Computed values

[PET-OMAD-S (machine-learned potential)] BaCaAl4Se4Te4 in C222: V/N = 30 A^3/atom
[HSE06+BSE] C4H12F4O2S2Sn2 in P-1, external pressure of 6 GPa: Eb^exc of the direct-exciton ground state = 0.977 eV, spectral position of the lowest-energy bright exciton = 4.061 eV, refractive index at 589 nm including excitonic effects = 2.063
[r2SCAN+D3(BJ)] VPt3Se4Te4 in P3m1, AFM, alternating (10-10) planes: calculated density = 8.810 g/cc, avg. NN distance rNN = 2.605 Å
[DFT (r2SCAN)] strontium hafnium sulfide Sr2HfS4 in Pbam: bulk modulus K = 58 GPa
[PET-OMat-S (machine-learned potential)] zirconium niobium gallium carbide ZrNbGaC in P-6m2 (remark: without LO-TO splitting): ω_max(Γ) = 608 cm⁻¹
[hybrid DFT (HSE06)] ErAgS2 in I41md: magnetization M = 0.8 Bohr magnetons per atom
[N12-SX] ZrPt2SSe5 in P3m1: calculated direct band gap = 1.477 eV
[hybrid DFT (HSE06)] strontium aluminum gallium selenide Sr2Al3GaSe8 in Pm: avg. NN distance at the Sr site (8 neighbors) = 3.287 Å
[MACE-MPA-0 (machine-learned potential)] iron titanium silicide Fe4Ti3Si in Im-3m (remark: without LO-TO splitting): ω_max(Γ) = 332 cm⁻¹
[vdW-DF2] ZrSPo in Pnma, under uniaxial strain of +3% in the [100] direction: V/N = 32 A^3/atom
[optPBE-vdW] intermetallic LaAgAuGa2 in P4/nmm, constrained to the LaRhAuGa2 lattice: DOS within ~0.2 eV of EF = 0.622 states/eV per atom
[HSE03] fct FePt, external pressure of 4 GPa: magnetization M = 1.8 Bohr magnetons per atom [experimental value: FePt (P4/mmm) at ambient pressure: net moment 1.7 μB/atom]
[DFT (PBEsol)] MgMnO3 in Cmcm (remark: not the ground state): cell parameter a = 5.286 Å, b-axis lattice constant = 9.739 Å, unit-cell parameter c = 5.250 Å, calculated density = 3.127 g/cc, avg. NN distance rNN = 1.805 Å
[hybrid DFT (HSE06)] barium calcium manganese oxide BaCaMnO4 in I4mm, uniaxial [001] strain of +1.5%, laterally clamped (remark: doubtful): mh* (harmonic average over directions) = 1.133 m_0
[DFT-LDA] Tl3AgH4 in Imm2 (remark: doubtful: it includes the strain energy of another functional's geometry): formation energy = 0.2 eV atom⁻¹
[r2SCAN+rVV10] Ge3Sc2Se2Te4 in R3m: V/N = 27 A^3/atom